Simulation summary

Cu4RhTa [F-43m], neutral Rh vacancy, 24-atom cell, μi = μi(pure element)
functional: HSE06
remark: doubtful: it includes the strain energy of another functional's geometry
formation energy: 4.07 eV

beta-indium sulfide
functional: LDA
remark: doubtful: it includes the strain energy of another functional's geometry
formation energy: -0.70 eV/atom
experiment: formation enthalpy -360 kJ/mol (298 K, thermochemical tables)